Simulation summary

ScGa$_{15}$O$_{24}$ (space group R3) was studied in HSE06, where its computed E$_g$ (with SOC) equals 4.76 eV, its ρ equals 6.27 g/cc and its ΔE vs. competing phases equals 38 meV atom⁻¹.
skippenite (Bi2TeSe2) (space group R-3m) was studied in HSE06, where its computed E$_g$^dir equals 1.19 eV. Experimentally, Bi2TeSe2 (alloy, R-3m) has a band gap of 0.25 eV (ARPES at 10-80 K).
Ba$_2$InBi$_2$F (space group P2$_1$2$_1$2$_1$) was studied in r²SCAN+rVV10, where its ρ equals 6.88 g/cc, its ΔE vs. competing phases equals -3 meV atom⁻¹ and its cohesive energy per atom equals 3.85 eV atom⁻¹.
Within r2SCAN, CuTiSe2 (space group P21/m) is found to have a maximum atomic magnetic moment μ$_{max}$ of 0.84 Bohr magnetons, a μ$_{0M}$ of 0.15 T, a magnitude of the spin polarization at the Fermi level of 100 % and a lowest energy among non-FM spin configurations, referenced to FM of 5 meV per magnetic atom.
Ba$_2$Sb$_2$O$_5$ (space group Pnma) was studied in r2SCAN, where its magnetization M equals 0.00 μB per atom.
Within r2SCAN, alpha-zirconium monosilicide is found to have a mean E$_{vac}$ for a set of vacancies of 2.49 eV.
Within r²SCAN+rVV10, the (010) surface of Na2Mo3Te4 (space group P-1) is found to have a specific surface energy of 0.41 J m⁻².
Within r2SCAN, LiHf$_3$N$_4$ (space group Pm$\bar{3}$m) is found to have a formation energy from the elements of -1.78 eV atom⁻¹.
Within r2SCAN, the (10$\bar{2}$) face of Lu$_2$TeSIBr (space group P2$_1$/m) is found to have a specific surface energy of 0.12 J m⁻².
Within HSE06, Sc$_2$Ti$_3$O$_9$ (space group R$\bar{3}$c) is found to have a formation energy from the elements of -3.13 eV atom⁻¹.
A neutral O vacancy in Ni2Te3O8 (space group C2/c) (O-rich) was studied in r²SCAN+U, where its defect formation energy equals 3.15 eV.
ordered W$_{0.5}$Mo$_{0.5}$S$_2$ (space group Pnma) was studied in r2SCAN, where its magnetization M equals 0.00 μB per atom.
Within HSE06, NaLa$_3$GeS$_3$ (space group I4$_1$32) is found to have a computed band gap E$_g$ of 0.16 eV.
Within r²SCAN+rVV10, CsIr$_2$Si$_2$ (space group I4/mmm) is found to have a modulus of rigidity of 36 GPa and a Young modulus of 87 GPa.
La$_2$SiC (space group P2$_1$/m) was studied in r2SCAN, where its ρ equals 5.28 g/cc, its ΔE vs. competing phases equals 159 meV atom⁻¹, its cohesive energy per atom equals 5.45 eV atom⁻¹ and its N(E$_F$) equals 0.22 per eV per atom.
Within HSE06, Cs$_2$Th$_2$Se$_5$ (space group Cmc2$_1$) is found to have a computed E$_g$^dir of 2.90 eV and a computed E$_g$ (with SOC) of 2.84 eV.